DFT results

Mg3Al2SiO8 [Cm, no. 8], biaxially strained by -0.5% in the (010) plane by mBJ => calculated band gap 5.68 eV
USSe [Pnma], +1.5% uniaxial strain along [100] by DFT-r2SCAN => density of states within about 0.4 eV of the Fermi level 0.491 states/eV per atom, spin polarisation near the Fermi level 95.27 %, largest spin moment on one atom 1.927 μB
Cu6AlGaPtO8 [F-43m, no. 216] by MACE-MPA-0 (machine-learned potential) => lowest optical phonon at the zone centre (negative if imaginary) -33.15 cm⁻¹
Cs2LiCrH6 [P-3m1, no. 164], ↑↓↑↓ spin stacking of (0001) planes by DFT-r2SCAN => lattice constant a 6.260 Å, lattice constant c 4.997 Å, density 3.239 g/cm³, mean distance to the nearest neighbour 2.055 Å
BaAgNiAl5 [C2/c] by PBEsol+DMFT => largest lasting moment of a d shell in the paramagnet 0.024 μB, largest instantaneous moment of a d shell 0.943 μB, mass enhancement of the quasiparticles 1.035
1T-NbTe2 [P-3m1] by HISS => calculated band gap 0.00 eV [expt.: NbTe2 (C2/m): band gap 0 eV (a metal, no gap)]
TaFeAs [P-62m, no. 189] by DFT-r2SCAN (remark: doubtful: it relaxed to a cell whose proportions differ from the given one's by over 8%) => elastic constant C13 168.2 GPa, elastic constant C33 305.5 GPa, elastic constant C44 113.4 GPa, largest spin moment on one atom 2.275 μB, Poisson's ratio (Hill average) 0.322, longitudinal speed of sound in a polycrystal 5.059 km/s
MgV2O5 [Cmcm], +2.4% uniaxial strain along [001], other dimensions held by DFT-r2SCAN => magnetic moment 0.25 μB/atom
dry ice (carbon dioxide), pressurized to 1 GPa by DFT (LDA) => hole mass (harmonic mean over directions) 4.445 m_e
Ba2SrY3Ag3Sn3 [Imm2, no. 44] by DFT-PBEsol => formation energy -0.45 eV/atom
AgSn [Pm-3m, no. 221] by DFT-r2SCAN => lattice constant a 3.535 Å, density 8.518 g/cm³, mean distance to the nearest neighbour 3.061 Å, shortest distance from Sn to another atom 3.061 Å
Nb2TaC2 [C2/c, no. 15] by PET-OMat-S (machine-learned potential) => formation energy -0.59 eV/atom
FrRbK2Cl4 [P2/m, no. 10], lattice parameters set to CsRbK2Cl4 values by DFT-HSE06 => onset of strong absorption (10 per μm) 7.030 eV, reflectance at 589 nm 4.796 %, refractive index at 589 nm 1.561, extinction coefficient at 589 nm 0.000, refractive index at 193 nm 1.816, extinction coefficient at 193 nm 0.086
CoAl6Ge2 [P-6, no. 174], uniaxial strain ∥ [11-20]: -4.5% by DFT-r2SCAN => lattice constant c 3.758 Å, density 4.170 g/cm³, mean distance to the nearest neighbour 2.443 Å, shortest distance from Co to its first shell of neighbours 2.354 Å, longest distance from Co to its first shell of neighbours 2.498 Å, mean transverse strain 2.086 %
MgHfZrAg [P4mm, no. 99] by PET-MAD-S 1.6 (machine-learned potential) (remark: without LO-TO splitting) => highest zone-center phonon 217 cm-1
AlSH [P1, no. 1], lattice parameters set to GaSH values by GW (G₀W₀@LDA) => calculated band gap 3.13 eV
ordered Hf0.5Zr0.5TiVRu [P-4m2, no. 115] by DFT-PBEsol (remark: not the ground state; without LO-TO splitting) => highest zone-center phonon 238 cm-1
dimolybdenum nitride [P-31m, no. 162] by r2SCAN+rVV10 => formation energy -0.36 eV/atom [expt.: Mo2N (phase not stated): formation enthalpy -19.5 kcal/mol, or -0.282 eV/atom (298.15 K, combustion calorimetry)]
GaB4P5 [R3m] by PET-OMat-S (machine-learned potential) => bulk modulus 126 GPa
Hf4Mn [Ibam, no. 72] by BEEF-vdW => magnetic moment 0.13 μB/atom
Sr2NiCu [P63/mmc] by MACE-MPA-0 (machine-learned potential) => elastic constant C44 7.38 GPa, Poisson's ratio (Hill average) 0.289, longitudinal speed of sound in a polycrystal 3.298 km/s, transverse speed of sound in a polycrystal 1.796 km/s, elastic Debye temperature 190.6 K
HfZrSi2 [P4/mmm] by DFT-PBEsol (remark: without LO-TO splitting) => highest zone-center phonon 364 cm-1
Y2Co2CIn2 [C2/m] by PET-OMat-S (machine-learned potential) => volume 18.9 Å³/atom
Lu2RuIr [Fm-3m], on the lattice of Sc2RuIr by DFT-PBEsol => elastic constant C44 105.3 GPa, Poisson's ratio (Hill average) 0.322, longitudinal speed of sound in a polycrystal 4.785 km/s, transverse speed of sound in a polycrystal 2.451 km/s, elastic Debye temperature 324.2 K
Fe6BGe2 [P-62m] by DFT-PBEsol => magnetic moment 1.39 μB/atom
Mg3WNi12 [P4/mmm, no. 123] by DFT-r2SCAN => density of states within about 0.4 eV of the Fermi level 0.661 states/eV per atom, spin polarisation near the Fermi level -46.78 %, largest spin moment on one atom 0.489 μB
zirconium diselenide [R-3m, no. 166] by PBEsol0 => calculated smallest direct gap 2.473 eV [expt.: ZrSe2 (P-3m1): smallest direct gap 1.61 eV]
Mo2W5 [R-3m, no. 166] by DFT-HSE06 => bulk modulus 322 GPa
Sr5LaN4 [C2/m, no. 12] by vdW-DF-cx (remark: doubtful: it includes the strain energy of another functional's geometry) => formation energy -1.02 eV/atom
Cd2Zn2S3Te [R3m] by SevenNet-l3i5 (machine-learned potential) => elastic constant C44 12.34 GPa, Poisson's ratio (Hill average) 0.369, longitudinal speed of sound in a polycrystal 3.881 km/s, transverse speed of sound in a polycrystal 1.768 km/s, elastic Debye temperature 202.3 K
Zr2TaGe6 [C222, no. 21] by DFT-PBEsol => formation energy -0.53 eV/atom
Co3Ir3Al5Ge [Cmm2] by MACE-MPA-0 (machine-learned potential) => shear modulus (Hill average) 98.40 GPa, Young's modulus (Hill average) 257.8 GPa, Poisson's ratio (Hill average) 0.310, longitudinal speed of sound in a polycrystal 5.852 km/s, transverse speed of sound in a polycrystal 3.071 km/s, elastic Debye temperature 437.8 K